DFT results

Formula & Symmetry & Case & Functional & Remark & Result & expt. \\
\hline
TiNiSi$_4$ & Amm2, No. 38 & - & r²SCAN & doubtful: the average over energy may be far from the value at the Fermi level itself, and can even change the other way & DOS near E$_F$ (about ±0.2 eV) 0.509 states/eV per atom & - \\
Ca$_4$ScNbSe$_8$ & C2/m, No. 12 & - & PET-MAD-S 1.6 (machine-learned potential) & - & volume per atom 27.0 Å³ per atom & - \\
Ti$_5$VO$_{10}$ & Amm2, No. 38 & (001) in-plane biaxial strain of +3% & CHGNet 0.3.0 (machine-learned potential) & - & ΔE vs. the undeformed cell 9.843 meV atom⁻¹; average in-plane stress (tensile positive) 4.814 GPa & - \\
Fe$_5$Pt$_3$Ni$_4$ & Pm, No. 6 & - & MACE-MPA-0 (machine-learned potential) & - & volume per atom 12.8 Å³ per atom & - \\
Li$_4$AgInSn$_2$ & R$\bar{3}$m, No. 166 & -0.75% strain applied along the [11$\bar{2}$0] axis & PET-OMat-S (machine-learned potential) & - & ΔE vs. the undeformed cell 0.072 meV atom⁻¹; tension-positive uniaxial stress -0.136 GPa & - \\
PbTiCSe & R3m & +0.75% biaxial strain in the (0001) plane & rev-vdW-DF2 & - & computed E$_g$ (direct) 0.750 eV & - \\
ordered In$_{0.75}$Al$_{0.25}$Sb$_{0.5}$P$_{0.5}$ & Amm2, No. 38 & - & PBE & without LO-TO splitting & maximum zone-center phonon frequency (no LO-TO splitting) 339 1/cm & - \\
ordered Cd$_{0.75}$Zn$_{0.25}$S$_{0.5}$Se$_{0.5}$ & Pm, No. 6 & - & HSE06@PBE & - & computed energy band gap 1.79 eV & - \\
Ni$_2$AuSn & Fm$\bar{3}$m, No. 225 & - & r²SCAN & - & lowest ω$_{opt}$(Γ) (< 0 if imaginary) 131.8 1/cm & - \\
LaBiFe$_2$O$_6$ & R32, No. 155 & P = 7.5 GPa & PBEsol & - & computed energy band gap 0.00 eV & LaBiFe2O6 (orthorhombic perovskite, Pnma) at ambient pressure: band gap = 2.17 eV (ceramic, UV-Vis-NIR diffuse reflectance) \\
Ga$_3$AsP$_2$O$_{12}$ & C2, No. 5 & (100) in-plane biaxial strain of +0.8% & r²SCAN & - & ΔE vs. the undeformed cell 0.449 meV atom⁻¹; average in-plane stress (tensile positive) 0.674 GPa & - \\
TiSn$_3$Se$_8$ & C2/m, No. 12 & (100) in-plane biaxial strain of -1% & r2SCAN+D3(BJ) & - & lattice parameter a 25.57 Å; lattice parameter b 3.725 Å; c-axis lattice parameter 6.521 Å; mass density 5.714 g/cc; nearest-neighbor distance averaged over all atoms 2.647 Å; shortest Sn–neighbor distance in the first coordination shell 2.684 Å & - \\
RuCoNiSi$_6$ & P3m1, No. 156 & (0001) in-plane biaxial strain of -0.75% & LDA & - & DOS near E$_F$ (about ±0.2 eV) 0.386 states/eV per atom & - \\
InLiO & P4/mmm, No. 123 & - & PET-MAD-S 1.6 (machine-learned potential) & without LO-TO splitting & maximum zone-center phonon frequency (no LO-TO splitting) 364 1/cm & - \\
Ca2H3PO6 & P-62m & +3.6% uniaxial strain along [0001], other dimensions held & PBEsol & - & electron effective mass m* 0.51 m0 & - \\
NaF & F-43m & - & HSE06 & - & computed E$_g$ (direct) 7.865 eV & NaF (Fm-3m): band gap = 11.5 eV \\
ordered Hg$_{0.5}$Cd$_{0.5}$S$_{0.75}$Se$_{0.25}$ & P3m1, No. 156 & at the lattice parameters of Hg$_2$Zn$_2$S$_3$Se & mBJ & - & computed energy band gap 1.33 eV & - \\
MnAg & R$\bar{3}$m, No. 166 & at the lattice parameters of MnCu & PBEsol & - & DOS near E$_F$ (about ±0.2 eV) 1.158 states/eV per atom; average Fermi velocity 3.482 10⁵ m/s; spin polarization near the Fermi level 21.64 %; largest local spin magnetic moment μ$_{spin}$ 0.334 μ_B & - \\
tungsten sulfoselenide & P$\bar{6}$m2, No. 187 & (0001) in-plane biaxial strain of +1.2% & PBE+D3(BJ) & - & lattice parameter a 3.254 Å; c-axis lattice parameter 24.84 Å; mass density 8.597 g/cc; nearest-neighbor distance averaged over all atoms 2.470 Å; shortest Se–neighbor distance in the first coordination shell 2.531 Å; longest Se bond length in the first coordination shell 2.538 Å & - \\
RbScHf$_2$O$_6$ & Amm2, No. 38 & - & r2SCANh & - & computed energy band gap 4.85 eV & - \\
LaScSi$_2$O$_7$ & C2, No. 5 & P = 4 GPa & PBEsol & - & direction-averaged hole mass m$_h$ (harmonic mean) 1.481 m0 & - \\
Cu$_2$ScAlO$_4$ & C2/m, No. 12 & -1% strain applied along the [010] axis & r²SCAN & - & volume per atom 11.3 Å³ per atom & - \\
Ga2PAs & Pm & - & PBE & - & direction-averaged hole mass m$_h$ (harmonic mean) 0.115 m0 & - \\
KCdSb & P4/nmm, No. 129 & (001) in-plane biaxial strain of -3% & r²SCAN & - & ΔE vs. the undeformed cell 11.61 meV atom⁻¹; average in-plane stress (tensile positive) -1.940 GPa & - \\
InAl5P2As4 & Pmm2 & -1.2% biaxial strain in the (010) plane & r²SCAN & - & computed E$_g$ (direct) 1.549 eV & - \\
VPtTe$_4$ & P2/m, No. 10 & +1.5% strain applied along the [001] axis & r2SCAN+rVV10 & - & DOS near E$_F$ (about ±0.2 eV) 0.425 states/eV per atom; spin polarization near the Fermi level 23.40 %; largest local spin magnetic moment μ$_{spin}$ 1.870 μ_B & - \\
LaYAl$_2$O$_6$ & I$\bar{4}$2m, No. 121 & - & PBEsol & - & lattice parameter a 5.257 Å; c-axis lattice parameter 7.538 Å; mass density 6.022 g/cc; nearest-neighbor distance averaged over all atoms 1.993 Å; shortest O–neighbor distance in the first coordination shell 1.885 Å; longest O bond length in the first coordination shell 1.898 Å & - \\
MgCd4ZnS6 & P3m1 & - & r²SCAN & - & volume per atom 24.0 Å³ per atom & - \\
TaW7 & C2/m & - & PBE & - & DOS near E$_F$ (about ±0.2 eV) 0.384 states/eV per atom & - \\
CoPd & P$\bar{6}$m2, No. 187 & - & PBE & - & enthalpy of formation 0.10 eV per atom & - \\
InSr$_2$NbO$_6$ & P4/mmm, No. 123 & - & PBEsol & - & enthalpy of formation -2.64 eV per atom & - \\
rock salt barium sulfide & Fm$\bar{3}$m, No. 225 & P = 1.5 GPa & PBEsol0 & - & computed E$_g$ (direct) 3.995 eV & BaS (NaCl structure, Fm-3m) at ambient pressure: smallest direct gap = 3.94 eV (2 K, at X) \\